Simulation summary

Crystal, Symmetry, Case, experimental value, Theory, Result
IrNi3B2, -, "(100)-cut slab, ~11 Å thick ({111} of the parent cubic lattice)", -, DFT-PBEsol, lattice constant a 3.506 Å; lattice constant b 6.031 Å; mean nearest-neighbour (NN) spacing 2.077 Å; thickness between the outermost atoms 9.841 Å
PdCu5Zn6, C2/m, "Au_Zn center (next to 6 Cu, 2 Pd and 4 Zn), 1 in every 18 substituted", -, DFT-PBEsol, lattice constant a 3.894 Å; lattice constant b 11.69 Å; c 6.709 Å; average of the 12 shortest interatomic distances from the doping site 2.691 Å; relative variation of the volume per atom 1.066 %
Mg2Pt, I4/mcm, "Mn substituting for Mg, 1 in 16", -, DFT-r2SCAN, lattice constant a 6.304 Å; c 5.628 Å; average of the 4 shortest interatomic distances from the doping site 2.676 Å; relative variation of the volume per atom -0.679 %
Cu3Au-type TaIr3, -, "Au_Ir center, 1 in every 24 substituted", -, DFT-PBEsol, lattice constant a 3.890 Å; average of the 12 shortest interatomic distances from the doping site 2.782 Å; relative variation of the volume per atom 0.541 %
Cu2HgSiS2Se2, Fmm2, "In_Si center, 1 in every 4 substituted", -, DFT-r2SCAN, lattice constant a 7.934 Å; lattice constant b 7.971 Å; c 10.81 Å; average of the 4 shortest interatomic distances from the doping site 2.514 Å; relative variation of the volume per atom 2.536 %
KCu4S3, P4/mmm, -, a = 3.899 Å, DFT-PBEsol, lattice constant a 3.812 Å; c 9.192 Å
La4SbTe2S, P2/m, -, -, DFT-r2SCAN, lattice constant a 7.762 Å; lattice constant b 4.477 Å; c 7.883 Å; mass per unit volume 6.190 g/cm^3; mean nearest-neighbour (NN) spacing 3.104 Å; average distance between S and its 6 nearest neighbours 3.023 Å
stannite CuZn2InS4, -, "Hg_Zn center, 1 in every 8 substituted", -, DFT-r2SCAN, lattice constant a 5.489 Å; c 11.01 Å; average of the 4 shortest interatomic distances from the doping site 2.538 Å; relative variation of the volume per atom 1.788 %
Ta5W6Mo, Immm, -, -, DFT-r2SCAN, lattice constant a 4.551 Å; lattice constant b 6.428 Å; c 13.62 Å; mass per unit volume 17.54 g/cm^3; mean nearest-neighbour (NN) spacing 2.768 Å; shortest interatomic distance 2.756 Å
BaPdP, P2_13, "B_P center, 1 in every 16 substituted", -, DFT-r2SCAN, lattice constant a 6.581 Å; average of the 3 shortest interatomic distances from the doping site 2.091 Å; relative variation of the volume per atom -0.877 %
HfWAs2, Pmc2_1, -, -, DFT-r2SCAN, lattice constant a 3.493 Å; lattice constant b 6.504 Å; c 6.343 Å; mass per unit volume 11.80 g/cm^3; mean nearest-neighbour (NN) spacing 2.579 Å; average distance between Hf and its 8 nearest neighbours 2.800 Å
CoPtSi, F-43m, -, -, DFT-PBEsol, lattice constant a 5.451 Å; mass per unit volume 11.57 g/cm^3; mean nearest-neighbour (NN) spacing 2.360 Å; shortest interatomic distance 2.360 Å
PdTi2Ge2, P4/mbm, "Pb_Ge center, 25% Pb doping", -, DFT-r2SCAN, lattice constant a 6.657 Å; c 3.825 Å; average of the 9 shortest interatomic distances from the doping site 2.817 Å; relative variation of the volume per atom 7.738 %
Ag3PSe4, Pmn2_1, "In_Ag center (site 2 of 2), 1 in every 12 substituted", -, DFT-r2SCAN, lattice constant a 8.156 Å; lattice constant b 7.210 Å; c 6.786 Å; average of the 6 shortest interatomic distances from the doping site 3.030 Å; relative variation of the volume per atom 2.017 %
Ag2CuSn, Pmmn, "In_Sn center, 25% In doping", -, DFT-r2SCAN, lattice constant a 4.644 Å; lattice constant b 5.748 Å; c 5.160 Å; average of the 12 shortest interatomic distances from the doping site 2.904 Å; relative variation of the volume per atom -0.551 %
TiMo2Si2C5, R3m, "W_Ti center, 1 in every 4 substituted", -, DFT-r2SCAN, lattice constant a 3.169 Å; c 40.72 Å; average of the 4 shortest interatomic distances from the doping site 1.977 Å; relative variation of the volume per atom 0.034 %